{"formula": "monoclinic Li3AlGa2O6", "sg": "C2/m, #12", "xc": "PBEsol", "static permittivity": 14}
{"formula": "CuAu-ordered Ga2AsP", "xc": "PBE", "remark": "doubtful", "static permittivity": 16}
{"formula": "orthorhombic Mg3ZnSeS3", "sg": "Amm2, #38", "xc": "PBEsol", "remark": "doubtful", "static permittivity": 33}
{"formula": "CsKPdF6", "sg": "F-43m", "xc": "PBEsol", "static permittivity": 11}
{"formula": "MgZnO2", "sg": "P4/mmm", "xc": "PBE", "static permittivity": 18}
{"formula": "monoclinic Sc3In2AlN6", "sg": "C2/m, #12", "xc": "PBE", "static permittivity": 62}
{"formula": "tetragonal Pb2HfTiO6", "sg": "P4mm, #99", "xc": "PBEsol", "static permittivity": 154}
{"formula": "monoclinic TiSiN2O", "sg": "Cc, #9", "xc": "PBE", "static permittivity": 9}
{"formula": "monoclinic AlInPAs", "sg": "Cm, #8", "xc": "PBEsol", "remark": "doubtful", "static permittivity": 13}
{"formula": "monoclinic LaBr2Cl", "sg": "Pm, #6", "xc": "r2SCAN+D3(BJ)-ATM", "static permittivity": 9}
{"formula": "NaCl-type caesium hydride", "xc": "PBEsol", "static permittivity": 10}
{"formula": "M'-lutetium orthotantalate", "sg": "P2/c, #13", "xc": "PBEsol", "static permittivity": 18, "measured": "static permittivity 16.2 (M'-type fergusonite, P2/a, ceramic, 300 K, infrared reflectivity fit)"}
{"formula": "Mg4AsBr3Cl2", "sg": "P-62m", "xc": "PBEsol", "static permittivity": 11}
{"formula": "rhombohedral Sc2AlGaO6", "sg": "R3, #146", "xc": "PBEsol", "static permittivity": 16}
{"formula": "Li2GeO3", "sg": "Cmc21", "xc": "PBEsol", "static permittivity": 7, "measured": "static permittivity 6.36 (powder, Hakki-Coleman microwave resonator)"}
{"formula": "wurtzite zinc monosulfide", "xc": "PBEsol", "static permittivity": 9, "measured": "ZnS (zincblende, F-43m): static permittivity 8.1"}
{"formula": "orthorhombic Na3LiC4", "sg": "Pmm2, #25", "xc": "PBE", "static permittivity": 8}
{"formula": "GaF3", "sg": "R-3c", "xc": "PBE", "static permittivity": 7}
{"formula": "rhombohedral KRbSn2O3", "sg": "R-3m, #166", "xc": "PBEsol", "remark": "doubtful", "static permittivity": 12}
{"formula": "rhombohedral lithium metaantimonate (LiSbO3)", "sg": "R-3, #148", "xc": "PBE", "static permittivity": 11}
{"formula": "B1 lithium chloride", "xc": "PBE", "static permittivity": 15, "measured": "static permittivity 12 (NaCl type, infrared reflectivity oscillator fit)"}
{"formula": "SiGe5N8", "sg": "I-4", "xc": "PBE", "static permittivity": 12}
{"formula": "orthorhombic Bi2O2IBr", "sg": "Pmn2_1, #31", "xc": "r2SCAN", "static permittivity": 31}
{"formula": "ilmenite-type ZnTiO3", "sg": "R-3", "xc": "PBEsol", "static permittivity": 25, "measured": "static permittivity 20 (at 1 MHz)"}
{"formula": "GeSe2", "sg": "Ibam", "xc": "PBE+D3(BJ)", "remark": "doubtful", "static permittivity": 9}
{"formula": "rutile MgF2", "sg": "P42/mnm", "xc": "r2SCAN", "static permittivity": 5, "measured": "static permittivity 5 (bulk value)"}
{"formula": "rhombohedral zinc silicon nitride (ZnSiN2)", "sg": "R3m, #160", "xc": "PBE", "remark": "doubtful", "static permittivity": 11}
{"formula": "trigonal Na2BaMgPNO8", "sg": "P3, #143", "xc": "PBE", "static permittivity": 12}
{"formula": "gamma-Ca3P2O8", "xc": "PBEsol", "static permittivity": 31, "measured": "Ca3P2O8 (α, P21/c): static permittivity 9.4 (ceramic, microwave frequency, sintered 1500 C for 8 h)"}
{"formula": "tetragonal Sr4HfTiZr2O12", "sg": "P4/m, #83", "xc": "PBEsol", "static permittivity": 89}
{"formula": "PbSiN2", "sg": "P3m1", "xc": "PBE+D3(BJ)", "remark": "doubtful", "static permittivity": 12}
{"formula": "ZnAl2Se4", "sg": "I-4", "xc": "PBEsol", "static permittivity": 9}